rutile SnO2 (P42/mnm) by SevenNet-l3i5+D3(BJ) (machine-learned potential) -> volume 12.4 A^3/atom [experiment: volume = 11.97 Å³/atom (diffraction)]
Ti4Al2CN (P-3m1) by PBE -> volume 13.6 A^3/atom
ScAl2N3 (I-4m2), -1% uniaxial deformation along [110] by PBEsol -> volume 11.6 A^3/atom
Mg3P2 (P-3m1) by PBEsol -> volume 19.2 A^3/atom [experiment: Mg3P2 (Pn-3m): volume = 20.75 Å³/atom (diffraction)]
Li6BiSb (P4/mmm), 1/1 SL by PBEsol -> volume 17.9 A^3/atom
ZnO (F-43m), at 8 GPa by SCAN -> volume 11.2 A^3/atom [experiment: ZnO (P63mc) at ambient pressure: volume = 11.90 Å³/atom (298 K, diffraction)]
rock-salt AgBr (Fm-3m) by PBEsol -> volume 22.8 A^3/atom [experiment: volume = 24.04 Å³/atom (diffraction)]
antifluorite Mg2Ge by PBE -> volume 22.1 A^3/atom
rock-salt CaO (Fm-3m), at 10 GPa by r2SCAN -> volume 12.9 A^3/atom [experiment: CaO (Fm-3m) at ambient pressure: volume = 13.95 Å³/atom (298 K, diffraction)]
wurtzite BeS (P63mc) by PBEsol -> volume 14.2 A^3/atom
Zr3NbN4 (Cmmm) by PET-OMat-S (machine-learned potential) -> volume 11.8 A^3/atom
cubic SrF2 (Fm-3m) by LDA -> volume 15.1 A^3/atom [experiment: volume = 16.26 Å³/atom (diffraction)]
tetra-auricupride (AuCu), +1.5% equibiaxial strain in (001) by PET-OMat-S (machine-learned potential) -> volume 14.9 A^3/atom [experiment: unstrained AuCu (P4/mmm): volume = 14.39 Å³/atom (diffraction)]
TiTaGe2 (R-3m) by PBE -> volume 17.8 A^3/atom
hexagonal ReB2, +1% uniaxial deformation along [0001] by r2SCAN -> volume 9.1 A^3/atom [experiment: unstrained ReB2 (P63/mmc): volume = 9.08 Å³/atom (diffraction)]
β′-MgAg by LDA -> volume 17.0 A^3/atom [experiment: volume = 17.64 Å³/atom (diffraction)]
CdZnO2 (I4_1/amd) by PBEsol -> volume 11.5 A^3/atom
Al2Ge (I4/mcm) by PBEsol -> volume 18.1 A^3/atom
RuNi (P-3m1) by PET-OMat-S (machine-learned potential) -> volume 12.5 A^3/atom
famatinite Ga3AlAs4 by PET-OMAD-S (machine-learned potential) -> volume 22.8 A^3/atom
CaCdO2 (P4/mmm) by PET-OMAD-S (machine-learned potential) -> volume 13.2 A^3/atom
TiMo3 (Cmmm) by PBEsol -> volume 15.4 A^3/atom
WC-type NbN by revPBE -> volume 11.0 A^3/atom [experiment: volume = 10.44 Å³/atom (diffraction)]
CoGa3 (P4/mmm) by PBEsol -> volume 14.4 A^3/atom [experiment: CoGa3 (P42/mnm): volume = 15.33 Å³/atom (diffraction)]
graphite (C) (P6_3/mmc) by r2SCAN+rVV10 -> volume 8.7 A^3/atom [experiment: volume = 8.82 Å³/atom (diffraction)]
FeSi-type RuSi by PBE -> volume 13.3 A^3/atom
YGaN2 (P-4m2), +1.5% equibiaxial strain in (110) by LAK -> volume 15.2 A^3/atom
fluorite TiO2 by MACE-MPA-0+D3(BJ) (machine-learned potential) -> volume 9.2 A^3/atom [experiment: TiO2 (P42/mnm): volume = 10.41 Å³/atom (diffraction)]
GaBSb2 (P-4m2) by PBEsol -> volume 22.8 A^3/atom
TiSiC2 (R3m) by PBEsol -> volume 12.3 A^3/atom
Li3In2 (R-3m) by PBE -> volume 19.2 A^3/atom [experiment: volume = 19.18 Å³/atom (diffraction)]
sulvanite Cu3NbSe4 (P-43m) by PBE -> volume 23.4 A^3/atom